## MnRhP2 (space group Pmc21, no. 26)
DFT-r2SCAN results
cell volume per atom: 13 Å³/atom

## Sc2Te3 (space group P21/m)
r2SCAN+rVV10 results
cell volume per atom: 30 Å³/atom
measured: Sc2Te3 (Fddd): volume 29.41 Å³/atom (298 K, diffraction)

## Mn3Pd2Pt3 (space group Cmmm)
DFT-r2SCAN results
cell volume per atom: 15 Å³/atom

## Zr5Rh4Cu (space group P4/mmm, no. 123)
DFT-r2SCAN results
cell volume per atom: 18 Å³/atom

## CrMnFe2 (space group P4mm, no. 99)
DFT-r2SCAN results
cell volume per atom: 12 Å³/atom

## Tb3Mn2C6 (space group P63/m)
DFT-r2SCAN results
cell volume per atom: 13 Å³/atom

## Mo2Cr3Fe (space group R-3m)
DFT-r2SCAN results
cell volume per atom: 13 Å³/atom

## SrCuScSeS2 (space group Cmcm)
DFT-r2SCAN results
cell volume per atom: 21 Å³/atom

## Pd6ZnIn5 (space group Immm)
DFT-r2SCAN results
cell volume per atom: 17 Å³/atom

## CuCrHfS4 (space group P2/m, no. 10)
DFT-r2SCAN results
cell volume per atom: 18 Å³/atom

## Sr2LaAg3 (space group Cmmm, no. 65)
DFT-r2SCAN results
cell volume per atom: 29 Å³/atom

## AgCuTiSe3 (space group P21/m, no. 11)
DFT-r2SCAN results
cell volume per atom: 21 Å³/atom

## CmTeI (space group Pmmn, no. 59)
r2SCAN+rVV10 results
cell volume per atom: 40 Å³/atom

## Nb3WFe8 (space group P3m1, no. 156)
DFT-r2SCAN results
cell volume per atom: 14 Å³/atom

## MnW2Se2S4 (space group Pc, no. 7)
r2SCAN+rVV10 results
cell volume per atom: 19 Å³/atom

## CsInSnBr6 (space group P312, no. 149)
r2SCAN+rVV10 results
cell volume per atom: 41 Å³/atom

## Cu13MoSi3S16 (space group P-43n, no. 218)
DFT-r2SCAN results
cell volume per atom: 17 Å³/atom

## Li2CdP4O12 (space group Pnma, no. 62)
DFT-r2SCAN results
cell volume per atom: 12 Å³/atom
measured: volume 11.89 Å³/atom (diffraction)

## Rh3Bi (space group Pm-3m, no. 221)
DFT-r2SCAN results
cell volume per atom: 16 Å³/atom

## SrGdCoO4 (space group I4mm, no. 107)
r2SCAN+U results
cell volume per atom: 12 Å³/atom

## Y4AgSe3 (space group Cmmm, no. 65)
DFT-r2SCAN results
cell volume per atom: 25 Å³/atom

## ErNb6Sn5 (space group R-3m, no. 166)
DFT-r2SCAN results
cell volume per atom: 21 Å³/atom
measured: volume 20.46 Å³/atom (293 K, diffraction)

## RbTlSbF5 (space group Cmcm, no. 63)
DFT-r2SCAN results
cell volume per atom: 19 Å³/atom

## MgAg4As2 (space group R-3m, no. 166)
DFT-r2SCAN results
cell volume per atom: 18 Å³/atom

## La8IrZn2 (space group C2/m, no. 12)
DFT-r2SCAN results
cell volume per atom: 31 Å³/atom

## Rb2Eu2SbAs (space group P4mm, no. 99)
r2SCAN+rVV10 results
cell volume per atom: 40 Å³/atom

## Sc2SbTe (space group R3m)
r2SCAN+rVV10 results
cell volume per atom: 25 Å³/atom

## Y2Pt4Ga3Ge (space group P-4m2)
DFT-r2SCAN results
cell volume per atom: 18 Å³/atom

## Y2Au6Si3 (space group P-62m, no. 189)
DFT-r2SCAN results
cell volume per atom: 19 Å³/atom

## Ca2La3Si3O13 (space group P63/m, no. 176)
DFT-r2SCAN results
cell volume per atom: 14 Å³/atom

## Cs3LaBi2O6 (space group P-3m1)
r2SCAN+rVV10 results
cell volume per atom: 23 Å³/atom

## Cs2SnSb2S6 (space group P-3, no. 147)
r2SCAN+rVV10 results
cell volume per atom: 30 Å³/atom